First-principles data

DFT-PBE run on LaRu2Al2B (lanthanum ruthenium aluminum boride) (P4/mmm, no. 123) finished: V/N = 17 A^3/atom [experimental value: volume 16.73 Å³/atom (295 K, diffraction)]
DFT-PBEsol run on LiTcO3 (lithium technetium oxide) (R3c, no. 161) finished: V/N = 10 A^3/atom
r2SCAN+U run on Na3MoF6 (P21/c) finished: V/N = 13 A^3/atom
DFT-r2SCAN run on NiHfS2 (P21/m) finished: V/N = 17 A^3/atom
DFT-PBE run on trirutile CoSb2O6 finished: V/N = 12 A^3/atom [experimental value: volume 11.14 Å³/atom (diffraction)]
DFT-r2SCAN run on La-Mn-Ga compound LaMnGa (Amm2, no. 38) finished: V/N = 23 A^3/atom
DFT-r2SCAN run on Cs2NaNbF6 (cesium sodium niobium fluoride) (Fm-3m, no. 225) finished: V/N = 18 A^3/atom
DFT-r2SCAN run on Mn5WO12 (Cmmm) finished: V/N = 10 A^3/atom
DFT-r2SCAN run on Th2NiP2 (P63/mmc) finished: V/N = 21 A^3/atom
DFT-PBE run on ErFeSi (P4/nmm) finished: V/N = 17 A^3/atom
DFT-r2SCAN run on MgMn3Te4 (magnesium manganese telluride) (P63/mmc, no. 194) finished: V/N = 25 A^3/atom
DFT-r2SCAN run on layered perovskite LiLaNb2O7 (I-4m2, no. 119) finished: V/N = 13 A^3/atom
DFT-r2SCAN run on Ag5Re3O12 (silver rhenium oxide) (P321, no. 150) finished: V/N = 17 A^3/atom
DFT-PBE run on Ge3Si2O10 (P-6) finished: V/N = 22 A^3/atom
DFT-PBE run on LiEuAs (lithium europium arsenide) (P63/mmc, no. 194) finished: V/N = 22 A^3/atom
r2SCAN+rVV10 run on At4 Ra1 Sr1 (P21/m, no. 11) finished: V/N = 50 A^3/atom